Computed values

| crystal | symmetry | case | functional | remark | result | observed |
|---|---|---|---|---|---|---|
| Pt₂GaBi | #59 | -1% biaxial strain in the (001) plane | PBEsol | - | lattice constant a 4.042 Å; lattice constant b 5.463 Å; lattice constant c 7.021 Å; density 14.33 g/cm³; mean distance to the nearest neighbour 2.605 Å; shortest distance from Pt to its first shell of neighbours 2.530 Å | - |
| CuO | P4/nmm | - | rev-vdW-DF2 | - | density 5.587 g/cm³; mean distance to the nearest neighbour 1.946 Å; lattice constant a 3.840 Å; lattice constant c 3.207 Å; mean distance from the Cu site to its 4 nearest neighbours 1.946 Å | CuO (tenorite, C2/c): density 6.4 g/cm³ |
| SnGeSi₁₀ | #8 | - | PBE | doubtful | electron effective mass 0.31 electron masses | - |
| delta-titanium(III) nitride | - | - | PBE | - | volume 10 Å³ per atom | volume 9.51 Å³/atom (diffraction) |